First-principles data

compound, space group, case, measured, functional, calculated electronic band gap [eV]
rutile SnO2, -, using the r²SCAN-relaxed structure, "band gap = 3.8 eV (rutile, powder, UV-vis-NIR diffuse reflectance)", mBJ, 3.0
ZnCr2Se4, Fd-3m, on the r2SCAN structure, "optical gap = 1.28 eV (spinel, absorption edge)", HLE17, 0.4
CoCO3, R-3c, -, -, AM05, 0.0
Ba3V4O13, C2/c, -, -, HSE06 hybrid DFT, 4.7